First-principles data

## rhombohedral LiB2C2 [No. 166]
r2SCAN+D4 results
mean atomic volume: 8 A^3/atom

## Cu3Ga3Al2(NH3)2Se9 [C2]
rev-vdW-DF2 results
mean atomic volume: 18 A^3/atom

## orthorhombic SrAl2C2 [No. 38]
DFT (r2SCAN) results
mean atomic volume: 15 A^3/atom

## rhombohedral La5Th3Ge6 [No. 146]
DFT (r2SCAN) results
mean atomic volume: 28 A^3/atom

## orthorhombic Ta18W12TlIn5 [No. 25]
DFT (r2SCAN) results
mean atomic volume: 19 A^3/atom

## TlNb3O8 [P21/m]
DFT (r2SCAN) results
mean atomic volume: 16 A^3/atom

## orthorhombic Mg4Zn2As3N9 [No. 36]
hybrid DFT (HSE06) results
mean atomic volume: 12 A^3/atom

## monoclinic Ba3Ge2Se2 [No. 13]
DFT (r2SCAN) results
mean atomic volume: 37 A^3/atom

## triclinic AgGa6Br6Cl5 [No. 1]
r2SCAN+rVV10 results
mean atomic volume: 28 A^3/atom

## monoclinic LuBiO4 [No. 13]
DFT (r2SCAN) results
mean atomic volume: 13 A^3/atom

## tetragonal LiIn4Al3As6Te2 [No. 81]
r2SCAN+rVV10 results
mean atomic volume: 27 A^3/atom

## AgAuSc2O4 [Pbcm]
r2SCAN+rVV10 results
mean atomic volume: 14 A^3/atom

## orthorhombic Cd4Al6O13 [No. 45]
DFT (r2SCAN) results
mean atomic volume: 11 A^3/atom

## hexagonal ReBeCN [No. 186]
DFT (r2SCAN) results
mean atomic volume: 9 A^3/atom

## monoclinic KPbBiTeO6 [No. 4]
r2SCANh results
mean atomic volume: 15 A^3/atom

## orthorhombic Ni2PtGa3 [No. 65]
DFT (r2SCAN) results
mean atomic volume: 15 A^3/atom

## SrLaYScO5Cl [Pcca]
r2SCAN+rVV10 results
mean atomic volume: 16 A^3/atom

## PbSm2ZrO7 [Pmm2]
DFT (r2SCAN) results
mean atomic volume: 14 A^3/atom

## Nb2AlSiAs2 [P-4m2]
DFT (r2SCAN) results
mean atomic volume: 17 A^3/atom

## tetragonal MnHf4N5 [No. 87]
DFT (r2SCAN) results
mean atomic volume: 11 A^3/atom

## hexagonal Zr35Ru [No. 187]
DFT (r2SCAN) results
mean atomic volume: 23 A^3/atom

## monoclinic CuCo2O3(OH) [No. 11], no spin
r2SCAN+U results
mean atomic volume: 9 A^3/atom

## Tl6Ti5Nb7O30 [Cm]
DFT (r2SCAN) results
mean atomic volume: 15 A^3/atom

## orthorhombic V2O5 [No. 62]
hybrid DFT (HSE06) results
mean atomic volume: 15 A^3/atom
measured: V2O5 (Pmmn): volume = 12.80 Å³/atom (292 K, diffraction)